{"compound": "zinc metasilicate", "space_group": "C2/m", "method": "MACE-MPA-0 (machine-learned potential)", "mean atomic volume [Å³/atom]": 9.9, "measured": "ZnSiO3 (C2/c): volume = 11.05 Å³/atom (diffraction)"}
{"compound": "CrCo", "system": "(110) film, about 9 Å thick ({100} on the underlying cubic axes), with Nb for the outermost Cr", "method": "PBE", "net magnetization [μ_B/atom]": 0.00}